Computed values

- CuSr2O2Br2 in I4/mmm: r²SCAN+U+rVV10 energy of formation -2.2 eV/atom
- FeB-type PtY in Pnma: r²SCAN+rVV10, corrected for spin-orbit coupling energy of formation -1.3 eV/atom; vs expt.: formation enthalpy = -208 kJ/mol (powder, direct synthesis calorimetry at 1473 K)
- Gd5Si3 in P63/mcm: BEEF-vdW, with its ensemble's spread energy of formation -0.6 eV/atom
- AgTlSe2 in P-31m: r²SCANh energy of formation 0.1 eV/atom
- Cu4O3 in I41/amd: rVV10 energy of formation -0.6 eV/atom
- L12 Rh3Ta: BEEF-vdW, with its ensemble's spread energy of formation -0.6 eV/atom
- Sr2Nb2O7 in Cmc21: PBE+D3 energy of formation -3.0 eV/atom
- Ga3Nd3Ge2O10S3 in P-62c: revPBE+D3 energy of formation -2.1 eV/atom
- PbSiO3 in P2/c: B3LYP energy of formation -2.4 eV/atom; vs expt.: formation enthalpy = -273.83 kcal/mol (alamosite)
- 1T-ZrSe2: r²SCAN+D3 energy of formation -1.6 eV/atom
- schafarzikite (FeSb2O4): r²SCAN+rVV10, corrected for spin-orbit coupling energy of formation -1.4 eV/atom
- Rb3Nb2AsSe11 in Cc: DFT-LDA energy of formation -0.7 eV/atom